{"formula": "Sr5Pb3F", "sg": "Fmmm", "case": "P on the F site, 1 in 4", "xc": "DFT (r2SCAN)", "lattice constant a [Å]": 12.40, "lattice constant b [Å]": 12.50, "lattice constant c [Å]": 15.92, "change in volume per atom [%]": 1.634}
{"formula": "SnS2", "sg": "Fd-3m", "case": "Mo substituting for Sn, 1 in 16", "xc": "hybrid DFT (HSE06)", "calculated widest gap near the Fermi level [eV]": 1.122, "calculated gap between filled and empty levels [eV]": 1.122, "net spin moment of the cell [μB]": 2, "largest spin moment on one atom [μB]": 1.504, "lab value": "undoped SnS2 (P-3m1): band gap = 2.34 eV (indirect absorption edge at 5-300 K)"}
{"formula": "MoRhCo2", "sg": "P3m1", "case": "(11-20) facet, 5.3 Å film", "xc": "SevenNet-l3i5 (machine-learned potential)", "surface energy [J/m²]": 2.27}
{"formula": "InAl4N5", "sg": "Imm2", "case": "neutral missing Al atom (site 1 of 2), 50-atom cell", "xc": "DD-RSH-CAM", "calculated gap between filled and empty levels [eV]": 1.852, "net spin moment of the cell [μB]": 3, "largest spin moment on one atom [μB]": 0.598}
{"formula": "Zn3In2Se6", "sg": "R3", "case": "S on the Se site (site 1 of 4), 1 in 18", "xc": "BEEF-vdW", "substitution energy [eV]": -0.17}
{"formula": "NaSnF2Cl", "sg": "P2_1/m", "case": "(110) facet, 10.0 Å film", "xc": "vdW-DF3-opt2", "electron affinity [eV]": 2.47}
{"formula": "RbAuS2", "sg": "P4/mbm", "xc": "PET-OMat-S (machine-learned potential)", "lowest optical phonon at the zone centre (negative if imaginary) [cm⁻¹]": 20.21}
{"formula": "Ti3AlN", "sg": "Cmcm", "xc": "DFT (LDA)", "volume [Å³ per atom]": 13.2}
{"formula": "Ti3Ir2NiIn2Al", "case": "(010)-cut slab, about 13 Å thick (on the ordered crystal's own axes), with Ga for the outermost In", "xc": "DFT-PBEsol", "mean distance to the nearest neighbour [Å]": 2.508, "height between the outermost atoms [Å]": 10.64, "distance from a replaced site to the nearest atom of the rest of the film [Å]": 2.532}
{"formula": "Ca4FeO5", "sg": "I4/m", "case": "(110) surface, 10.4 Å film", "xc": "DFT-PBEsol", "surface energy [J/m²]": 1.14}
{"formula": "Cs2CaClI3", "sg": "Immm", "xc": "SG4", "remark": "doubtful", "hole mass (harmonic mean over directions) [m_e]": 1.591}
{"formula": "Mg2FeGa3", "sg": "P63/mmc", "case": "(10-10) surface, 9.0 Å film", "xc": "DFT-PBEsol", "surface energy [J/m²]": 0.88}